DFT results

tetragonal YVAs2 (space group P4/mmm) (biaxially strained by +1.5% in the (001) plane) was studied in LDA, where its density of states within about 0.4 eV of the Fermi level equals 0.825 states/eV per atom and its largest spin moment on one atom equals 2.326 μB.

Ga2AlN3 (space group Imm2) (+2% uniaxial strain along [010]) was studied in PBEsol, where its volume equals 11 Å³/atom.

Within PET-OMat-S (machine-learned potential), orthorhombic La2PdNiGa4 (space group Amm2) ([010] axis strained uniaxially by -0.5%) is found to have a volume of 21 Å³/atom.

PbAs2Ta2O9 (space group I4/mmm) was studied in PBE, where its density equals 7.901 g/cm³, its mean distance to the nearest neighbour equals 2.035 Å, its lattice constant a equals 4.087 Å, its lattice constant c equals 21.72 Å and its mean distance from the Ta site to its 6 nearest neighbours equals 2.025 Å.

cubic IrIn (space group Pm-3m) (biaxially strained by +2% in the (001) plane) was studied in PBE, where its density of states within about 0.2 eV of the Fermi level equals 0.580 states/eV per atom, its mean Fermi velocity equals 3.611 10⁵ m/s, its energy relative to the unstrained cell equals -0.772 meV/atom and its mean in-plane stress, positive in tension equals 1.344 GPa.

tetragonal ScP2S4I (space group P4/mmm) was studied in AM05, where its density of states within about 0.2 eV of the Fermi level equals 0.282 states/eV per atom.

Al2AsSb (space group P3m1) was studied in SevenNet-l3i5 (machine-learned potential), where its formation energy equals -0.3 eV/atom.

CdI2-type MgI2 (space group P-3m1) ((0001) plane strained biaxially by +2%, remaining dimensions unchanged) was studied in LDA, where its hole mass (harmonic mean over directions) equals 0.516 m_e, its energy relative to the unstrained cell equals 5.528 meV/atom and its mean in-plane stress, positive in tension equals 1.339 GPa.

Within PBEsol+D3(BJ), monoclinic Cu2GeS3 (space group Cc) is found to have a computed smallest direct gap of 0.265 eV. In experiments on it, the band gap is 1.59 eV (exciton photoluminescence).

Within rSCAN, orthorhombic PbSiGe2 (space group Pmm2) (constrained to the SnSiGe2 lattice) is found to have a computed band gap of 0.0 eV.

ScInN2 (space group R-3m) was studied in PBEsol, where its bulk modulus equals 191 GPa.

monoclinic Ag3In3PbSb (space group Pm) was studied in PET-MAD-S 1.6 (machine-learned potential), where its formation energy equals 0.0 eV/atom.

Within PBE+D3(BJ), rhombohedral NbTe2 (space group R3m) is found to have a volume of 25 Å³/atom. When NbTe2 (C2/m) is measured, the volume is 26.20 Å³/atom (diffraction).

Within PBEsol, tetragonal Mn2Rh3Ni3 (space group P-4m2) is found to have a density of states within about 0.2 eV of the Fermi level of 1.319 states/eV per atom, a spin polarisation near the Fermi level of 38.25 % and a largest spin moment on one atom of 3.045 μB.

trigonal Ag2CdGeO4 (space group P-3m1) was studied in PBE+D3(BJ), where its density of states within about 0.2 eV of the Fermi level equals 0.340 states/eV per atom.

Within LDA, tetragonal ordered Sn0.25Si0.25Ge0.5 (space group P-4m2) ([100] axis strained uniaxially by -2%) is found to have a lattice constant c of 5.836 Å, a density of 5.091 g/cm³, a mean distance to the nearest neighbour of 2.450 Å, a shortest distance from Ge to its first shell of neighbours of 2.404 Å, a longest distance from Ge to its first shell of neighbours of 2.581 Å and a mean transverse strain of 0.495 %.

Within MACE-MPA-0 (machine-learned potential), rhombohedral Ti5C2N3 (space group R-3m) is found to have a bulk modulus of 279 GPa.

Within PBE, YInGa2O6 (space group Cm) is found to have a mean electron effective mass of 0.27 m_e.

Within LDA, cubic Mn4Ni3Pd (space group Im-3m) (P = 8 GPa) is found to have a computed band gap of 0.0 eV.

Within r2SCAN, cubic Ca2OsH6 (space group Fm-3m) (biaxially strained by -1% in the (110) plane) is found to have a volume of 10 Å³/atom.

Within LDA, orthorhombic Rb2PdTe2 (space group Immm) (biaxially strained by +3% in the (001) plane) is found to have a computed band gap of 0.5 eV.

trigonal Ga2YB3As6 (space group P3m1) (constrained to the Ga2InB3As6 lattice) was studied in LDA, where its density of states within about 0.4 eV of the Fermi level equals 0.485 states/eV per atom.

hexagonal LiRuN (space group P63mc) (biaxially strained by +2.4% in the (0001) plane) was studied in PBEsol, where its lowest optical phonon at the zone centre (negative if imaginary) equals 54.67 cm⁻¹.

Within r²SCAN+D3(BJ)-ATM, orthorhombic SrCaAsI (space group Pmm2) (remark: doubtful: it includes the strain energy of another functional's geometry) is found to have a formation energy of -1.4 eV/atom.